{"formula": "1T-titanium(IV) selenide", "xc": "optB88-vdW", "remark": "without LO-TO splitting", "top zone-centre optical mode [cm^-1]": 284}
{"formula": "Br2ITl3", "sg": "P-6m2, hexagonal", "xc": "PBEsol", "remark": "without LO-TO splitting", "top zone-centre optical mode [cm^-1]": 109}
{"formula": "ZrGeO4", "sg": "I-4m2", "case": "at 6 GPa", "xc": "PBEsol", "remark": "without LO-TO splitting", "top zone-centre optical mode [cm^-1]": 754, "measured": "ZrGeO4 (I41/a) at ambient pressure: highest zone-centre phonon = 802 cm⁻¹ (powder, Raman spectroscopy)"}
{"formula": "W2MoN3", "sg": "P-6m2", "case": "+1% biaxial strain in the (0001) plane", "xc": "PET-MAD-S 1.6 (machine-learned potential)", "remark": "without LO-TO splitting", "top zone-centre optical mode [cm^-1]": 493}
{"formula": "NiPd", "sg": "P63/mmc, hexagonal", "xc": "EAM (force field)", "remark": "without LO-TO splitting", "top zone-centre optical mode [cm^-1]": 254}
{"formula": "cubic FeSbV", "xc": "PBEsol", "remark": "without LO-TO splitting", "top zone-centre optical mode [cm^-1]": 288}
{"formula": "KLiTe2", "sg": "P63/mmc", "case": "at 0.5 GPa", "xc": "PBE+D4", "remark": "without LO-TO splitting", "top zone-centre optical mode [cm^-1]": 194}
{"formula": "ordered In0.75Ga0.25As", "sg": "R3m, rhombohedral", "case": "(0001)-plane biaxial strain: +0.8%", "xc": "MACE-MPA-0 (machine-learned potential)", "remark": "without LO-TO splitting", "top zone-centre optical mode [cm^-1]": 231}
{"formula": "cubic perovskite lanthanum aluminium oxide", "case": "(001)-plane biaxial strain: +0.8%", "xc": "PBE", "remark": "without LO-TO splitting", "top zone-centre optical mode [cm^-1]": 671}
{"formula": "CSi3", "sg": "Pm, monoclinic", "xc": "SevenNet-l3i5 (machine-learned potential)", "remark": "without LO-TO splitting", "top zone-centre optical mode [cm^-1]": 977}
{"formula": "HfPtS4", "sg": "P2/m", "case": "-4.5% uniaxial strain along [001], other dimensions held", "xc": "PBE+D3(BJ)", "remark": "without LO-TO splitting", "top zone-centre optical mode [cm^-1]": 363}
{"formula": "MoS4Sn", "sg": "P-6m2, hexagonal", "xc": "rev-vdW-DF2", "remark": "without LO-TO splitting", "top zone-centre optical mode [cm^-1]": 418}
{"formula": "aluminium nitride", "sg": "F-43m, cubic", "case": "(111)-plane biaxial strain: +2%, cell clamped out of plane", "xc": "MACE-MPA-0+D3(BJ) (machine-learned potential)", "remark": "without LO-TO splitting", "top zone-centre optical mode [cm^-1]": 608, "measured": "AlN (F-43m): highest zone-centre phonon = 646 cm⁻¹ (film, infrared spectroscopic ellipsometry)"}
{"formula": "CuPt-ordered InGaSb2", "sg": "R3m", "case": "at 2 GPa", "xc": "PET-OMAD-S+D3(BJ) (machine-learned potential)", "remark": "without LO-TO splitting", "top zone-centre optical mode [cm^-1]": 223}
{"formula": "CO6Sn2", "sg": "C2, monoclinic", "xc": "r2SCAN", "remark": "without LO-TO splitting", "top zone-centre optical mode [cm^-1]": 1045}
{"formula": "SnGeO4", "sg": "Cmmm", "case": "+0.75% shear strain between [100] and [001]", "xc": "PBE", "remark": "without LO-TO splitting", "top zone-centre optical mode [cm^-1]": 728}
{"formula": "MnCl2", "sg": "P-3m1", "case": "on the lattice of NiCl2", "xc": "rev-vdW-DF2", "remark": "without LO-TO splitting", "top zone-centre optical mode [cm^-1]": 285, "measured": "unstrained MnCl2 (R-3m): highest zone-centre phonon = 234.5 cm⁻¹ (298 K, A1g mode, Raman)"}
{"formula": "L12-ordered AgCu3", "case": "(001)-plane biaxial strain: -1%", "xc": "PBEsol", "remark": "without LO-TO splitting", "top zone-centre optical mode [cm^-1]": 238}
{"formula": "SSeW", "case": "two-dimensional (2D) nanosheet, biaxial strain ε∥ = +1.5%", "xc": "GFN1-xTB (tight binding)", "remark": "without LO-TO splitting", "top zone-centre optical mode [cm^-1]": 414}
{"formula": "Mg2NbO6Sc", "sg": "P4/mmm, tetragonal", "xc": "MACE-MPA-0 (machine-learned potential)", "remark": "without LO-TO splitting", "top zone-centre optical mode [cm^-1]": 796}
{"formula": "N2VZr", "sg": "P4/mmm, tetragonal", "xc": "MACE-MPA-0 (machine-learned potential)", "remark": "not the ground state; without LO-TO splitting", "top zone-centre optical mode [cm^-1]": 481}
{"formula": "4H-elemental silicon", "sg": "P63/mmc, hexagonal", "xc": "GFN1-xTB (tight binding)", "remark": "without LO-TO splitting", "top zone-centre optical mode [cm^-1]": 439, "measured": "Si (diamond, Fd-3m): highest zone-centre phonon = 521 cm⁻¹ (Raman scattering)"}
{"formula": "CSn7", "sg": "P-43m, cubic", "xc": "GFN1-xTB (tight binding)", "remark": "without LO-TO splitting", "top zone-centre optical mode [cm^-1]": 484}
{"formula": "K4ClBr3", "sg": "Cmmm", "xc": "PET-MAD-S 1.6 (machine-learned potential)", "remark": "without LO-TO splitting", "top zone-centre optical mode [cm^-1]": 158}